Computed values

r2SCAN meta-GGA gives In2YAlN4 [I-4] a density of 5.667 g/cm³, a mean distance to the nearest neighbour of 2.020 Å, a lattice constant a of 4.892 Å, a lattice constant c of 9.832 Å and a mean distance from the Y site to its 4 nearest neighbours of 2.239 Å.
Experimentally, TaRu2Al (Fm-3m) has a = 6.13 Å (powder X-ray diffraction). DFT (PBE) gives Heusler TaRu2Al [Fm-3m] a density of 11.51 g/cm³, a mean distance to the nearest neighbour of 2.678 Å, a lattice constant a of 6.185 Å and a mean distance from the Ta site to its 8 nearest neighbours of 2.678 Å.
r2SCAN meta-GGA gives NbAg intermetallic [Pm$\bar{3}$m] a density of 9.350 g/cm³, a mean distance to the nearest neighbour of 2.850 Å, a lattice constant a of 3.291 Å and a shortest distance from Ag to another atom of 2.850 Å.
DFT (PBE) gives tantalum niobium carbide (TaNbC$_2$) [R$\bar{3}$m] a density of 11.01 g/cm³, a mean distance to the nearest neighbour of 2.235 Å, a lattice constant a of 3.166 Å, a lattice constant c of 15.53 Å and a mean distance from the Ta site to its 6 nearest neighbours of 2.231 Å.
As measured, SiO2 (Pbcn) has a density of 4.3 g/cm³ (seifertite) and a = 4.099, b = 5.018, c = 4.547 Å (powder, on the paper's own axes). DFT (PBEsol) gives alpha-PbO2-type silica a density of 4.306 g/cm³, a mean distance to the nearest neighbour of 1.771 Å, a lattice constant a of 4.083 Å, a lattice constant b of 5.044 Å, a lattice constant c of 4.501 Å and a mean distance from the Si site to its 6 nearest neighbours of 1.788 Å.
r2SCAN meta-GGA gives gold bismuth indium oxide (Au$_2$BiInO$_4$) [P$\bar{3}$m1] a density of 9.825 g/cm³, a mean distance to the nearest neighbour of 2.098 Å, a lattice constant a of 3.495 Å, a lattice constant c of 12.49 Å and a mean distance from the In site to its 6 nearest neighbours of 2.235 Å.
DFT (PBEsol) predicts that ErZnPb intermetallic [F$\bar{4}$3m] (+3% biaxial strain parallel to (001)) (remark: not the ground state) has a density of 9.529 g/cm³, a mean distance to the nearest neighbour of 2.921 Å, a shortest distance from Zn to its first shell of neighbours of 2.921 Å, a longest distance from Zn to its first shell of neighbours of 2.921 Å and a strain normal to the (001) plane of -1.695 %.
DFT (PBEsol) predicts that Ga5P2As3 [R3m] has a density of 4.877 g/cm³, a mean distance to the nearest neighbour of 2.396 Å, a lattice constant a of 3.940 Å, a lattice constant c of 48.27 Å and a mean distance from the Ga site to its 4 nearest neighbours of 2.413 Å.
DFT (PBEsol) predicts that LiVNCl [P$\bar{6}$m2] has a density of 3.806 g/cm³, a mean distance to the nearest neighbour of 2.181 Å, a lattice constant a of 2.906 Å, a lattice constant c of 12.81 Å and a mean distance from the V site to its 6 nearest neighbours of 2.221 Å.
rev-vdW-DF2 predicts that magnesium cadmium tin oxide (Mg$_2$CdSnO$_4$) [Pm] (at a pressure of 4 GPa) (remark: doubtful: the cells may differ in a second way, such as a distortion that only some of them made, so their differences needn't come from the stated change) has a density of 5.785 g/cm³, a mean distance to the nearest neighbour of 2.074 Å, a shortest distance from Sn to its first shell of neighbours of 2.179 Å, a longest distance from Sn to its first shell of neighbours of 2.585 Å and a change in volume of -4.590 %.
Experimentally, WTe2 (orthorhombic, Pmn21) has a density of 9.43 g/cm³ (298 K). rVV10 predicts that WTe$_2$ (tungsten ditelluride) [R3m] has a density of 9.081 g/cm³, a mean distance to the nearest neighbour of 2.768 Å, a lattice constant a of 3.602 Å, a lattice constant c of 21.44 Å and a mean distance from the Te site to its 3 nearest neighbours of 2.769 Å.
r2SCAN meta-GGA gives niobium aluminum carbide (Nb$_3$AlC$_2$) [P6$_3$/mmc] a density of 6.787 g/cm³, a mean distance to the nearest neighbour of 2.306 Å, a lattice constant a of 3.116 Å, a lattice constant c of 19.19 Å and a mean distance from the Nb site to its first shell of neighbours of 2.208 Å.
DFT (PBEsol) gives Ca2HgGa2O6 [R-3m] a density of 4.836 g/cm³, a mean distance to the nearest neighbour of 1.912 Å, a lattice constant a of 5.826 Å, a lattice constant c of 18.09 Å and a mean distance from the Ca site to its 3 nearest neighbours of 2.259 Å.
DFT (PBE) gives lutetium aluminum nitride (LuAlN$_2$) [I4$_1$/amd] a density of 8.468 g/cm³, a mean distance to the nearest neighbour of 2.048 Å, a lattice constant a of 4.604 Å, a lattice constant c of 8.509 Å and a mean distance from the Lu site to its 6 nearest neighbours of 2.300 Å.
When Li3As (P63/mmc) is measured, the density is 2.42 g/cm³ (Na3As type) and a = 4.39, c = 7.81 Å (Na3As type). DFT (PBEsol) predicts that Li$_3$As (lithium arsenide) [P6$_3$/mmc] has a density of 2.533 g/cm³, a mean distance to the nearest neighbour of 2.528 Å, a lattice constant a of 4.330 Å, a lattice constant c of 7.731 Å and a mean distance from the As site to its 11 nearest neighbours of 2.684 Å.
Measurements on ZrSiO4 (phase not stated) find a density of 4.56 g/cm³ (tetragonal). DFT (PBE) predicts that ZrSiO$_4$ (zirconium silicate) [P$\bar{3}$m1] has a density of 2.210 g/cm³, a mean distance to the nearest neighbour of 1.757 Å and a lattice constant a of 5.567 Å.